First-principles data

* Nb3Co3Ni17P6 [R3m]: r2SCAN root-mean-square Fermi velocity 1.19 10⁵ m/s
* half-Heusler MgPtSn: r²SCAN+rVV10 density 9.09 g/cm³, energy above competing phases -32 meV/atom, cohesive energy 4.51 eV/atom, states at Fermi level 0.41 per eV per atom
* Cs2MgI2Br2 [I4/mmm]: r²SCAN+rVV10 density 4.26 g/cm³, energy above competing phases 7 meV/atom, cohesive energy 3.09 eV/atom
* CaO₆PbTi₂ [Amm2]: G0W0@r²SCAN (with r²SCAN's spin-orbit coupling added) calculated least direct gap by G0W0 with spin-orbit coupling 4.03 eV, calculated excess of the least direct gap over the band gap by G0W0 with spin-orbit coupling 0.00 eV
* ScAlCO [R-3m]: r2SCAN formation energy -1.92 eV/atom
* GePbTe₂ [R3m]: r2SCAN electronic permittivity 30.69
* LaN₂PaSe [P4mm]: r²SCAN+rVV10 formation energy -2.06 eV/atom
* BaCu2GeSe4 [I222]: r2SCAN net magnetic moment 0.00 μB/atom
* CaC6 [R-3m]: PBEsol, Reuss's bound at 300 K Reuss bulk modulus at 300 K by PBEsol 104 GPa; vs experiment: bulk modulus 119 GPa (rhombohedral, 300 K, synchrotron x-ray diffraction in diamond-anvil cell)
* Sr3As10P4 [P21/c]: r²SCAN+rVV10 static dielectric constant 16.3
* As₂CdSr₂ [Cmc2₁]: r²SCAN+rVV10 formation energy -1.15 eV/atom
* Cr₂NiS₂Se₂ [C2/m]: r²SCAN+rVV10 volume 17.2 Å³/atom
* FNaO₆W₂ [Imma]: r2SCAN density 6.22 g/cm³, cohesive energy 5.79 eV/atom
* BiSr₂ [I4/mmm]: r²SCAN+rVV10 (remark: only rough, in a semimetal) ratio of the second-greatest to the greatest of the three principal plasma energies 1
* GeO₃Rb₂Sn [R3m]: HSE06 calculated band gap 1.91 eV
* GaKO₂ [Pna2₁], temperature: 300, mass of: K, mass: 85.5: Boltzmann equation in PET-MAD, on a structure that the potential relaxed and DFT didn't, with K's mass set to 85.5 mean lattice thermal conductivity at 300 K by the Boltzmann equation in a learned potential, with one element's mass changed 1.24 W/(m K), lattice thermal conductivity in its best direction at 300 K by the Boltzmann equation in a learned potential, with one element's mass changed 1.51 W/(m K), lattice thermal conductivity in its worst direction at 300 K by the Boltzmann equation in a learned potential, with one element's mass changed 0.96 W/(m K), ratio of the best direction's lattice thermal conductivity to the worst's at 300 K by the Boltzmann equation in a learned potential, with one element's mass changed 1.57, mean lattice thermal conductivity with one isotope of each element at 300 K by the Boltzmann equation in a learned potential, with one element's mass changed 1.25 W/(m K), mean width of the phonons, as a share of their frequency, at 300 K by the Boltzmann equation in a learned potential, with one element's mass changed 7.8 %
* CuK₂P [Cmcm]: r²SCAN, of the electrons alone, at long wavelengths birefringence 0.580, refractive index 2.406
* AgBe₂Te₄Tl [I4̄]: r2SCAN calculated band gap 0.32 eV
* Pd6In2B [P4/mmm]: r2SCAN volume 15.3 Å³/atom
* S₃SeTa [P1̄]: r²SCAN+rVV10 formation energy -0.66 eV/atom
* ZrPtSn [F-43m]: r²SCAN, of the electrons alone refractive index 3.948, birefringence 0.000
* O₃SeTl₂ [C2]: HSE06 calculated least direct gap 4.00 eV
* CsLa2CuSe4 [Cmcm]: r²SCAN+rVV10 volume 29.9 Å³/atom; vs experiment: volume 29.83 Å³/atom (diffraction)
* CNb₂ [P3̄m1]: PBEsol, at 300 K with vibrations volume at 300 K with vibrations by PBEsol 13.90 Å³ per atom
* C15 Laves phase BaPt₂: PBEsol phonon-limited resistivity at 300 K along the best direction 25.48 μΩ cm, ratio of the highest to the lowest resistivity by direction 1.00, resistivity at 300 K of a square wire 8 nm wide 49.4 μΩ cm
* ISiY₂ [R3̄m]: r2SCAN density 4.82 g/cm³, energy above competing phases 59 meV/atom, cohesive energy 4.60 eV/atom, states at Fermi level 0.47 per eV per atom
* K3BaHTe2 [I4mm]: r2SCAN net magnetic moment 0.00 μB/atom
* GaLaZn₃ [I4mm]: PBEsol formation energy -0.44 eV/atom
* BeP₂ [I4₁/amd]: r2SCAN volume 15.7 Å³/atom
* Zr3O [P6322]: PBEsol, Reuss's bound at 300 K Reuss bulk modulus at 300 K by PBEsol 139 GPa
* delafossite CuAlO2 [R-3m]: r2SCAN density 5.14 g/cm³, energy above competing phases -27 meV/atom, cohesive energy 5.58 eV/atom; vs experiment: density 5.104 g/cm³ (rhombohedral, X-ray)
* ordered Rb₀.₇₅K₀.₂₅Te [P6̄m2]: r2SCAN net magnetic moment 0.00 μB/atom